Ni(NH3)2C2O4 (C2/c): calculated and measured properties

Volume: calculated: r2SCAN+rVV10 9.81 Å³/atom; r2SCAN+U+rVV10 9.87 Å³/atom | experiment: 10.17 Å³/atom (293 K, diffraction)